{"compound": "alpha-Pt2Si", "system": "uniaxially strained by +2% along [110]", "method": "r2SCAN", "length of lattice vector a [Å]": 3.981, "unit-cell edge length c [Å]": 5.895, "crystallographic density D_x [g/cc]": 14.87, "average nearest-neighbor distance [Å]": 2.477, "shortest Si–neighbor distance in the first coordination shell [Å]": 2.477, "distance from Si to its farthest first-shell neighbor [Å]": 2.477, "experiment": "unstrained Pt2Si (I4/mmm): density = 16.268 g/cm³ (X-ray); unstrained Pt2Si (I4/mmm): a = 3.948, c = 5.963 Å (diffraction)"}
{"compound": "La2BiAs", "space_group": "P4/mmm", "system": "at 0.5 GPa", "method": "AM05", "DOS within ~0.2 eV of E_F [states/eV per atom]": 0.121}
{"compound": "monoclinic K2Zn2STeSe", "space_group": "Cm", "method": "MACE-MPA-0 (machine-learned potential)", "atomic volume [Å³/atom]": 29.1}
{"compound": "orthorhombic TaGeW2Si2", "space_group": "Amm2", "method": "r2SCAN+SOC", "remark": "doubtful: it includes the strain energy of another functional's geometry", "formation energy per atom [eV/atom]": 0.19}
{"compound": "orthorhombic Rb2CuAgHfTe4", "space_group": "C222", "system": "pressure: 3 GPa", "method": "SCAN0", "theoretical band gap [eV]": 2.62}
{"compound": "orthorhombic KAsSe3", "space_group": "Immm", "method": "r2SCAN", "atomic volume [Å³/atom]": 31.6}
{"compound": "La4GeSi3", "space_group": "Pmm2", "method": "HISS", "DOS within ~0.2 eV of E_F [states/eV per atom]": 0.646}
{"compound": "tetragonal Ir8Si", "space_group": "I4/mmm", "method": "optB88-vdW", "theoretical band gap [eV]": 0.00}
{"compound": "MnHg3Se4", "space_group": "P-43m", "method": "MACE-MPA-0 (machine-learned potential)", "lowest zone-center optical phonon frequency (negative if imaginary) [cm^-1]": 12.11}
{"compound": "C6H4BCl3N2Te", "space_group": "C2/m", "method": "r2SCAN+D3(BJ)", "remark": "doubtful", "direction-averaged hole mass m_h (harmonic mean) [m_0]": 1.621}
{"compound": "hexagonal CdTe", "space_group": "P6_3/mmc", "system": "pressure: 4 GPa", "method": "WC", "mean Fermi velocity ⟨v_F⟩ [10⁵ m/s]": 3.108}
{"compound": "tetragonal Sr2MgPd4Sb3", "space_group": "P-4m2", "method": "PBEsol", "theoretical band gap [eV]": 0.00}